First-principles data

| Crystal | Symmetry | Case | Theory | Result | observed |
|---|---|---|---|---|---|
| β-HgCu<sub>2</sub>I<sub>4</sub> | #121 | +2.4% uniaxial deformation along [110], cell otherwise fixed | HSE06 | calculated band gap E<sub>g</sub> 1.70 eV | HgCu2I4 (I-42m): band gap 1.96 eV (film, optical measurement) |
| Si<sub>5</sub>CGe<sub>4</sub> | #119 | -1% equibiaxial strain in (001) | PBE | mean atomic volume 18.9 Å^3/atom | - |
| matlockite (PbFCl) | - | - | LAK | mean atomic volume 20.8 Å^3/atom | volume 20.40 Å³/atom (diffraction) |
| TaP | #187 | P = 10 GPa | PBEsol | density of states within about 0.2 eV of the Fermi energy 0.136 states/eV per atom | - |